Crystal, Symmetry, System, measured, Theory, Result
RaSrCaFeO6, F-43m, -, -, DFT (PBEsol), bulk modulus 120 GPa
UPSe, P4/nmm, +2.4% uniaxial strain along [001], unstrained UPSe (P4/nmm): volume = 21.30 Å³/atom (diffraction), DFT (PBEsol), volume 20 Å³/atom
WIr4, I4/m, -, -, DFT-LDA, density of states within about 0.2 eV of the Fermi level 0.838 states/eV per atom
CaIn2GeCl6, R3, -, -, PET-OMAD-S (machine-learned potential), volume 28 Å³/atom
Nb3V5Ni, Imm2, -, -, PET-OMat-S (machine-learned potential), lowest optical phonon at the zone centre (negative if imaginary) 111.0 cm⁻¹
Ta3Pb, I-42m, -3% biaxial strain in the (110) plane, -, DFT (r2SCAN), "density of states within about 0.4 eV of the Fermi level 0.655 states/eV per atom; energy relative to the unstrained cell 31.86 meV/atom; mean in-plane stress, positive in tension -4.340 GPa"
SrTaBiO6, P312, -, -, LMBJ, electron effective mass 0.81 m_e
Na2AuGaF6, C2/m, "+1% biaxial strain in the (100) plane, other dimensions held", -, DFT (PBEsol), electron effective mass 0.83 m_e